First-principles data

Y2Si3 (space group Cmcm) by r²SCAN → states at the Fermi level per eV per atom of its element (Y 4d) 0.43, states at the Fermi level per eV per atom of its element (Si 3p) 0.21
post-perovskite IrCaO3 by r²SCAN → permittivity at 633 nm (ε1) 5.0, permittivity at 633 nm (ε2) 0.53
PtZr3O (space group Cmcm) by r²SCAN → resistivity times mean free path along worst axis 22.2 ×10⁻¹⁶ Ω m²
BaGe2F6 (space group C2/c) by r²SCAN → volume 17.8 Å³ per atom
Sr3Ga2Sn2 (space group Immm) by r²SCAN → computed band gap with spin-orbit coupling 0.00 eV
Zn2Ni5Si (space group I4/mmm) by HSE06 → computed band gap 0.00 eV
SrLaSn2 (space group P4/mmm) by r²SCAN → states at Fermi level with spin-orbit coupling 0.55 per eV per atom
TaFeSr2O6 (space group Fm-3m) by r2SCAN+U → field gradient Vzz (O) 1.97 ×10²¹ V/m², field gradient's asymmetry (O) 0.00, quadrupole coupling size (O) 1.22 MHz, highest NQR line (O) 0.367 MHz
BaCaCuGe3 (space group Fmmm) by r²SCAN → resistivity times mean free path along worst axis 176 ×10⁻¹⁶ Ω m²
LaCu2GeSi (space group I4mm) by r²SCAN → wavelength (dip in reflectance) 570 nm, reflectance (dip in reflectance) 46 %
K3ReO2C4N4 (space group P-1) by r2SCAN with spin–orbit coupling → valence spin splitting 0.00 meV, valence spin splitting coefficient α 0.00 eV Å, conduction spin splitting 0.00 meV, conduction spin splitting coefficient α 0.00 eV Å
La5SbS4 (space group I4/mmm) by r2SCAN+rVV10 → reflectance (450 nm) 23 %, reflectance (550 nm) 21 %, reflectance (633 nm) 20 %, reflectance (650 nm) 23 %
PtCoFe4Si2 (space group P-4m2) by r²SCAN → mean Bader charge (Fe) 0.26 e, mean Bader charge (Co) -0.28 e, mean Bader charge (Pt) -1.38 e, mean Bader charge (Si) 0.30 e
Eu3SbBr3 (space group Pm-3m) by r2SCAN+rVV10 → site moments (Eu) 6.89 μB, site moments (Sb) -0.10 μB
PtSb (space group P21/m) by r²SCAN → volume 20.0 Å³ per atom [measured: PtSb (P63/mmc): volume = 20.20 Å³/atom (diffraction)]
CoMg4La (space group Pmma) by r²SCAN → field gradient Vzz (La) 19.3 ×10²¹ V/m², field gradient's asymmetry (La) 0.23, quadrupole coupling size (La) 96.3 MHz, highest NQR line (La) 20.5 MHz, field gradient Vzz (Co) 10.4 ×10²¹ V/m², field gradient's asymmetry (Co) 0.21
RbNa2PuI6 (space group R3) by r2SCAN+U → volume 44.0 Å³ per atom
Ga2Mn3O8 (space group C2/m) by r2SCAN+U → bulk over shear modulus 1.89, longitudinal sound speed 6.40 km/s, transverse sound speed 3.56 km/s, mean sound speed 3.97 km/s, Debye temperature 534 K, minimum lattice thermal conductivity 1.5 W/(m K)
Os3UCe2 (space group R-3m) by r²SCAN → interband ε2 (3 eV) 28, interband ε2 (5 eV) 13
BiY6Sb3Se2 (space group C2/m) by r2SCAN+rVV10 → formation energy -1.57 eV per atom
Ag5RuY6 (space group Cmmm) by r²SCAN → bulk modulus 77 GPa
AlCu2SeS2 (space group Cc) by r²SCAN → shear modulus 27.0 GPa, Young's modulus 73.0 GPa, Poisson ratio 0.35, density 4.31 g/cm³, hydrostatic bulk modulus 81.6 GPa, universal anisotropy index 1.2
Mg2AuGa2 (space group C2/m) by r²SCAN → elastic constant (C11) 123 GPa, elastic constant (C12) 57.9 GPa, elastic constant (C13) 55.3 GPa, elastic constant (C22) 69.3 GPa, elastic constant (C23) 74.8 GPa, elastic constant (C33) 82.5 GPa
Pt2Mg5Sr (space group Immm) by r²SCAN (remark: metallic, and in good metals electrons carry most of the heat) → bulk over shear modulus 2.07, longitudinal sound speed 3.90 km/s, transverse sound speed 2.11 km/s, mean sound speed 2.36 km/s, Debye temperature 248 K, minimum lattice thermal conductivity 0.57 W/(m K)
CdZnS2 (space group Cm) by r²SCAN → mean Bader basin volume (Cd) 20.1 Å³, mean Bader basin volume (Zn) 13.5 Å³, mean Bader basin volume (S) 27.8 Å³
RhAgNa2Br6 (space group R3) by r2SCAN+rVV10 → energy above hull 53 meV/atom, cohesive energy 2.99 eV/atom, density 4.72 g/cm³
Ta3Bi4O14 (space group C2/c) by r²SCAN → magnetisation 0.039 T, spin polarisation at Fermi level -77 %
GaPt5 (space group C2/m) by r²SCAN → states at Fermi level with spin-orbit coupling 0.87 per eV per atom
ScVRh2Sb2 (space group Pmn21) by r2SCAN shifted to the HSE06 gap → refractive index at long wavelengths 4.19, electronic permittivity 17.6, refractive index at 589 nm 5.41, birefringence at long wavelengths 0.032, birefringence at 589 nm 0.117, onset of direct absorption at 1 per μm 1.51 eV
Na3MnBr6 (space group C2/c) by HSE06 → computed least direct gap 0.89 eV
AlYGe (space group Cmcm) by r²SCAN → interband ε2 (0.5 eV) 21, interband ε2 (0.75 eV) 22, interband ε2 (1 eV) 29, interband ε2 (1.25 eV) 24, interband ε2 (1.5 eV) 22, interband ε2 (2 eV) 22
CrRa2F6 (space group Cmce) by r2SCAN+U → effective density of valence states at 300 K 5.9e+20 per cm³, distance to the next valence band of its spin 0.13 eV